Calculated properties

1. KCu3S2 (space group P-3m1): HSEsol volume per atom 23.4 Å³ per atom; vs observed: KCu3S2 (C2/m): volume 18.23 Å³/atom (diffraction)